Calculations on CaZn7(O2)8 in No. 148 with r²SCANh yield a mean atomic volume of 9.9 Å3/atom.

With DFT (r2SCAN), we obtain for Mg4V2O9 in No. 165 a mean atomic volume of 9.9 Å3/atom.

With DFT (r2SCAN), we obtain for Fe48Sn15As in Fmm2 a mean atomic volume of 14.1 Å3/atom.

Calculations on potassium tetrachlorozincate (K2ZnCl4) in No. 62 with r²SCAN+rVV10 yield a mean atomic volume of 27.4 Å3/atom. When it is measured, the volume is 27.97 Å³/atom (diffraction).

Calculations on Gd3SnO in No. 62 with DFT (r2SCAN) yield a mean atomic volume of 23.0 Å3/atom.

With DFT (r2SCAN), we obtain for Mg7Ag12Ga in No. 160 a mean atomic volume of 17.6 Å3/atom.

With r²SCAN+rVV10, we obtain for CuAlTeS in No. 24 a mean atomic volume of 22.3 Å3/atom.

Calculations on NdNi4Ga6 in No. 187 with DFT (r2SCAN) yield a mean atomic volume of 14.8 Å3/atom.

Calculations on Na2ReO3 in No. 11 with r²SCAN+rVV10 yield a mean atomic volume of 10.7 Å3/atom.

Calculations on BaEuO2 in No. 166 with DFT (r2SCAN) yield a mean atomic volume of 18.3 Å3/atom.

Calculations on Zr3AsO in Cmcm with DFT (r2SCAN) yield a mean atomic volume of 16.6 Å3/atom.

With hybrid DFT (HSE06), we obtain for Zn2Sn3O8 in P4332 a mean atomic volume of 12.6 Å3/atom.

Calculations on MgMo2O5 in Cmcm with r²SCAN+U yield a mean atomic volume of 12.6 Å3/atom.

With DFT (r2SCAN), we obtain for La4Bi2Te in No. 122 a mean atomic volume of 33.7 Å3/atom.

Calculations on NaZnGe in P-6m2 with DFT (r2SCAN) yield a mean atomic volume of 19.3 Å3/atom.

With DFT (r2SCAN), we obtain for V4Ir4C3 in No. 166 (spin-unpolarized) a mean atomic volume of 11.3 Å3/atom.

With r²SCAN+rVV10, we obtain for NaAlTe3 in P21/c a mean atomic volume of 34.0 Å3/atom.

With DFT (r2SCAN), we obtain for Hf16Ta8C23F in No. 8 (spin-unpolarized) a mean atomic volume of 12.0 Å3/atom.

Calculations on Hf3Ta2Ge3 in No. 193 with DFT (r2SCAN) yield a mean atomic volume of 18.0 Å3/atom.

Calculations on Al7CrTa16O48 in No. 69 with DFT (r2SCAN) yield a mean atomic volume of 10.8 Å3/atom.

With DFT (r2SCAN), we obtain for Ag8Cu8Hg8FeGe7S32 in No. 82 a mean atomic volume of 21.4 Å3/atom.

With r²SCAN+U, we obtain for strontium metavanadate (SrV2O6) in No. 62 a mean atomic volume of 12.5 Å3/atom. As measured, it has a volume of 12.49 Å³/atom (diffraction).

Calculations on K3GaO3 in No. 12 with DFT (r2SCAN) yield a mean atomic volume of 17.7 Å3/atom.

With DFT (r2SCAN), we obtain for Li4Cu3Mn3Sb2O16 in Cm a mean atomic volume of 10.1 Å3/atom.